Simulation summary

| formula | symmetry | system | theory | remark | result | experiment |
|---|---|---|---|---|---|---|
| RbB<sub>3</sub>O<sub>5</sub> | P2<sub>1</sub>2<sub>1</sub>2<sub>1</sub>, no. 19 | - | DFT-r2SCAN | - | V/N 12.8 Å^3/atom | volume 12.39 Å³/atom (diffraction) |
| Fe-Co-Al compound Fe<sub>6</sub>CoAl | P4/mmm, no. 123 | - | DFT-r2SCAN | 38% if the elements aren't told apart | area fraction of the dominant facet family in the Wulff shape 22 % | - |
| Zn<sub>6</sub>GeSi<sub>2</sub>Se<sub>12</sub> (103) surface | I-42m, no. 121 | - | DFT-r2SCAN | - | surface energy 0.31 J m⁻² | - |
| Zr-Nb-W compound ZrNbW | Imma, no. 74 | - | DFT-r2SCAN | - | formation energy -0.03 eV atom⁻¹ | - |
| In2TeS2 | I41md | - | HSEsol | - | calculated band gap 2.48 eV | - |
| Sr2Pt4As2P | I-4m2 | - | DFT-r2SCAN | - | incompressibility 117 GPa | - |
| wurtzite-stannite Cu<sub>2</sub>CdGeS<sub>4</sub> | Pmn2<sub>1</sub>, no. 31 | - | r²SCAN+rVV10 | - | lowest E<sub>f</sub> (antisite pair) 0.37 eV | - |
| titanium gallium silicide (TiGaSi) | Cmcm, no. 63 | - | DFT (LDA) | - | formation energy -0.59 eV atom⁻¹ | - |
| CaAg6Cd6 | Immm | - | r²SCAN+rVV10 | - | magnetic moment per atom 0.00 μB per atom | - |
| wurtzite-kesterite copper zinc germanium sulfide | - | (010) surface, atoms: as cut | r²SCAN+rVV10 | - | VBM depth below vacuum (semi-local functional) 4.73 eV; electron affinity (semilocal DFT) 3.59 eV | - |
| Ho-Ru-Ir compound Ho<sub>2</sub>RuIr<sub>3</sub> | P6<sub>3</sub>/mmc, no. 194 | - | DFT-r2SCAN | - | V/N 17.6 Å^3/atom | - |
| magnesium cobalt silicide (Mg<sub>2</sub>Co<sub>3</sub>Si) | R-3m, no. 166 | - | DFT-r2SCAN | - | incompressibility 129 GPa | - |
| lanthanum gallium aluminum oxide (LaGa<sub>28</sub>Al<sub>3</sub>O<sub>48</sub>) | P1, no. 1 | - | r²SCANh | - | calculated band gap with SOC 4.05 eV; volumetric mass density 5.80 g/cm^3; decomposition energy (negative if stable) 37 meV/atom | - |
| Cu-Zn compound Cu<sub>8</sub>Zn<sub>3</sub> | C2/m, no. 12 | - | r²SCAN+rVV10 | - | formation energy -0.08 eV atom⁻¹ | - |
| Zn<sub>2</sub>TeSe (11-20) surface | P3m1, no. 156 | - | r²SCAN+rVV10 | - | surface energy 0.38 J m⁻² | - |
| NaCl-type ScBi | - | - | DFT-r2SCAN | - | volumetric mass density 7.77 g/cm^3; cohesive energy (E<sub>coh</sub>) 3.99 eV atom⁻¹; N(E<sub>F</sub>) 0.153 per eV per atom | - |
| K3NpO4(O2) | P21/c | - | DFT-r2SCAN | - | volumetric mass density 4.11 g/cm^3; decomposition energy (negative if stable) 121 meV/atom; cohesive energy (E<sub>coh</sub>) 4.46 eV atom⁻¹ | - |
| CaCuF4 | I4/mcm | - | DFT-r2SCAN | - | elongation of the equilibrium morphology 1.06; Wulff shape flatness 1; area fraction of the dominant facet family in the Wulff shape 41 %; weighted surface energy γ̄ (Wulff shape) 0.67 J m⁻²; formation energy at a particle size of 5 nm -2.994 eV atom⁻¹; equilibrium crystal shape (ECS) sphericity Ψ 0.94 | - |
| strontium hafnium sulfide (Sr<sub>2</sub>HfS<sub>4</sub>) | Pbam, no. 55 | - | DFT-HSE06 | - | calculated direct gap E<sub>g</sub>^dir 2.40 eV; calculated band gap with SOC 2.39 eV | - |
| SrSbS<sub>2</sub>F | P4/nmm, no. 129 | - | HSE06+D3 | - | magnetic moment per atom 0.00 μB per atom | - |
| Ti3IrO | I4/mcm | - | DFT-r2SCAN | - | weighted surface energy γ̄ (Wulff shape) 2.10 J m⁻²; Wulff shape flatness 1; elongation of the equilibrium morphology 1.09; equilibrium crystal shape (ECS) sphericity Ψ 0.98; formation energy at a particle size of 5 nm -1.378 eV atom⁻¹ | - |
| MgCdGe<sub>2</sub>P<sub>4</sub> | I-4, no. 82 | - | HSE06 with spin-orbit coupling where it matters, at 300 K | - | HSE06 hole DOS mass 0.47 m0 | - |
| Cr3B2 | P4/mbm | no spin | DFT-r2SCAN | - | V/N 8.8 Å^3/atom | - |
| LuScRh2 | Fm-3m | (211) surface | DFT-r2SCAN | - | surface energy 1.84 J m⁻² | - |
| yttrium scandium oxide (Y<sub>3</sub>ScO<sub>6</sub>) | Ia-3, no. 206 | - | DFT-r2SCAN | - | G 69 GPa; elastic modulus (E) 181 GPa | - |
| titanium tantalum carbide (TiTaC<sub>2</sub>) | R-3m, no. 166 | - | r²SCAN+rVV10 | - | formation energy -0.93 eV atom⁻¹ | - |
| Mg<sub>3</sub>AuAl<sub>4</sub>(HPO<sub>4</sub>)<sub>4</sub>(PO<sub>4</sub>)<sub>4</sub>·8H<sub>2</sub>O (1-11) surface | P1, no. 1 | - | DFT-r2SCAN | may be polar | surface energy 0.56 J m⁻² | - |
| lead copper sulfide (PbCu<sub>2</sub>S<sub>2</sub>) | Pnma, no. 62 | (010) surface plane | r²SCAN+rVV10 | - | surface energy 0.58 J m⁻² | - |
| rocksalt LaSe | Fm-3m, no. 225 | - | DFT-r2SCAN | - | incompressibility 73 GPa | bulk modulus 74 GPa (powder, synchrotron X-ray diffraction in a diamond anvil cell) |
| MgNiMn3O8 | R-3m | - | r²SCAN+U | - | max. atomic moment 2.69 μB; net magnetization 0.58 T; energy gain of the FM state over the most stable alternative spin configuration -16 meV per magnetic atom | - |
| rubidium copper telluride (RbCuTe<sub>3</sub>) | P-1, no. 2 | - | DFT-r2SCAN | - | V/N 33.8 Å^3/atom | - |
| yttrium nickel boride (Y<sub>3</sub>Ni<sub>7</sub>B<sub>2</sub>) | P6<sub>3</sub>/mmc, no. 194 | - | DFT-r2SCAN | - | G 73 GPa; elastic modulus (E) 188 GPa | - |